Calculations on MoCoAl10 (R-3) (+2.4% biaxial strain in the (0001) plane) with PET-OMat-S (machine-learned potential) yield an E$_{strained}$ − E$_{unstrained}$ of 9.344 meV atom⁻¹ and a mean in-plane normal stress in the tension-positive convention of 3.866 GPa.
With optB88-vdW, we obtain for Hf$_3$VCN$_3$ (Amm2) (spins alternating (100) planes) (remark: doubtful: it includes the strain energy of another functional's geometry) an energy relative to the ferromagnetically initialized configuration of 32.24 meV per V atom.
Calculations on SnSiC2 (P3m1) (on the lattice of PbSiC2) with GLLB-SC yield a direction-averaged hole mass m$_h$ (harmonic mean) of 0.438 m0.
Calculations on AlHf$_2$VO$_8$ (I$\bar{4}$) (+1.2% biaxial strain in the (001) plane) with DFT (PBE) yield a strain perpendicular to the (001) plane of -1.000 %.
Calculations on CoNiSi$_2$ (Pmn2$_1$) (+2% biaxial strain in the (100) plane, other dimensions held) with DFT (PBE) yield a mean nearest-neighbour (NN) spacing of 2.307 angstrom, a min. Co–1NN distance of 2.322 angstrom and a first-shell Co bond distance (max.) of 2.794 angstrom.
With DFT (PBE), we obtain for Lu4O3Se3 (Cm) a density ρ of 8.223 g/cc, a mean nearest-neighbour (NN) spacing of 2.311 angstrom, a lattice constant a of 15.58 angstrom, a b of 3.758 angstrom, a lattice constant c of 7.264 angstrom and a β (conventional cell) of 110.7 degrees.
With MACE-MPA-0 (machine-learned potential), we obtain for NiPd$_3$Ge$_4$ (Pm) (+1.2% biaxial strain in the (001) plane) an atomic volume of 16.0 Å³ per atom.
Calculations on InGa3Al2N6 (P3m1) with DFT (PBE) yield a formation energy from the elements of -0.60 eV/atom.
Calculations on a sheet of MoHfSe₄ with DFT (PBE) yield a mean nearest-neighbour (NN) spacing of 2.594 angstrom, a separation of the outermost nuclei along the surface normal of 3.415 angstrom, a lattice constant a of 3.465 angstrom, a b of 6.107 angstrom and an average distance from the Hf site to its 6 nearest neighbors of 2.673 angstrom.
Calculations on orthorhombic W$_2$C (+0.8% uniaxial strain along [001]) with DFT (PBEsol) yield an electronic density of states near the Fermi level (within about 0.4 eV) of 0.473 states/eV per atom, an E$_{strained}$ − E$_{unstrained}$ of 0.949 meV atom⁻¹ and a tension-positive uniaxial stress of 3.374 GPa.
With PBE0@PBE, we obtain for 3C-SiC (F$\bar{4}$3m) (+3% biaxial strain in the (111) plane) a theoretical electronic band gap of 2.73 eV. Experiment gives unstrained SiC (F-43m) a band gap of 2.3 eV.
Calculations on zincblende GaP with GW (G0W0 from PBE) yield a theoretical lowest direct band-gap energy E$_{dir}$ of 2.673 eV. Experiment gives GaP (F-43m) a smallest direct gap of 2.78 eV (zincblende, 300 K).
With AM05, we obtain for InGaAlAs$_3$ (P3m1) a formation energy from the elements of -0.31 eV/atom.
Calculations on ordered Hf$_{0.5}$Zr$_{0.5}$N (Pmmn) (-1% biaxial strain in the (001) plane) with DFT (PBEsol) yield an electronic density of states near the Fermi level (within about 0.2 eV) of 0.247 states/eV per atom, an E$_{strained}$ − E$_{unstrained}$ of 4.468 meV atom⁻¹ and a mean in-plane normal stress in the tension-positive convention of -6.227 GPa.
Calculations on NbTi$_3$Si$_8$ (Pmm2) (+2% uniaxial strain along [100]) with DFT (PBEsol) yield an atomic volume of 14.2 Å³ per atom.
With DFT-LDA, we obtain for ZrTa$_2$ (I4/mmm) an electronic density of states near the Fermi level (within about 0.2 eV) of 1.321 states/eV per atom.
With DFT (PBE), we obtain for YAlBN$_3$ (P3m1) a theoretical lowest direct band-gap energy E$_{dir}$ of 2.081 eV.
Calculations on ordered Si$_{0.5}$Ge$_{0.5}$ (P3m1) with PET-OMat-S (machine-learned potential) yield a Hill-averaged shear modulus G$_H$ of 52.76 GPa, a VRH-averaged elastic modulus E of 127.3 GPa, a c$_{11}$ of 147.0 GPa, a c$_{12}$ of 42.23 GPa, a c$_{13}$ of 26.73 GPa and a c$_{33}$ of 165.5 GPa.
With PET-OMAD-S (machine-learned potential), we obtain for an isolated sheet of MoReS$_4$ (-1.6% biaxial strain in its plane) a lowest optical-branch frequency at the BZ center (negative for an imaginary mode) of 108.1 cm^-1.
With r2SCAN+D3(BJ), we obtain for InB$_5$N$_3$P$_3$ (Amm2) an atomic volume of 13.6 Å³ per atom.
With DFT (PBEsol), we obtain for ordered Hf$_{0.5}$Ti$_{0.5}$O$_2$ (I$\bar{4}$m2) (at 10 GPa) a theoretical lowest direct band-gap energy E$_{dir}$ of 2.592 eV.
Calculations on an isolated sheet of SnPtS$_3$Se with DFT-LDA yield a formation energy from the elements of -0.46 eV/atom.
With PET-OMat-S (machine-learned potential), we obtain for HfPt$_2$CoSi$_4$ (Pm) a bulk elastic modulus of 150 GPa.
Calculations on CrTi2VC4 (C2/m) (-0.8% biaxial strain in the (100) plane) with DFT-LDA yield an electronic density of states near the Fermi level (within about 0.2 eV) of 0.454 states/eV per atom.
Calculations on AlBNAs (R3m) with DFT (PBEsol) yield a lowest optical-branch frequency at the BZ center (negative for an imaginary mode) of 151.2 cm^-1.
With DFT (PBEsol), we obtain for ordered In$_{0.5}$Al$_{0.5}$P$_{0.5}$As$_{0.5}$ (Pmm2) (+0.5% uniaxial strain along [001]) an atomic volume of 24.1 Å³ per atom.
Calculations on marcasite-type RuAs$_2$ (+1.5% uniaxial strain along [010], other dimensions held) with SevenNet-l3i5 (machine-learned potential) yield a lowest optical-branch frequency at the BZ center (negative for an imaginary mode) of 85.80 cm^-1.
Calculations on Ba$_2$AlVO$_6$ (Pmm2) with PET-OMat-S (machine-learned potential) (remark: without LO-TO splitting) yield a highest Γ-point phonon frequency of 685 cm^-1.
With PET-MAD-S 1.6+D3(BJ) (machine-learned potential), we obtain for ordered KI$_{0.75}$Cl$_{0.25}$ (Pm$\bar{3}$m) a formation energy from the elements of -1.99 eV/atom.
Calculations on BaIn$_4$ (I4/mmm) with DFT (PBE) yield an atomic volume of 31.9 Å³ per atom.
Calculations on ordered Hf$_{0.75}$Zr$_{0.25}$O$_2$ (P$\bar{4}$m2) (+3% biaxial strain in the (110) plane, other dimensions held) with PET-OMAD-S (machine-learned potential) yield an E$_{strained}$ − E$_{unstrained}$ of 25.09 meV atom⁻¹ and a mean in-plane normal stress in the tension-positive convention of 11.34 GPa.
With r2SCAN+rVV10, we obtain for ordered Ge$_{0.25}$Si$_{0.75}$ (R3m) (+1.5% biaxial strain in the (0001) plane) an atomic volume of 21.1 Å³ per atom.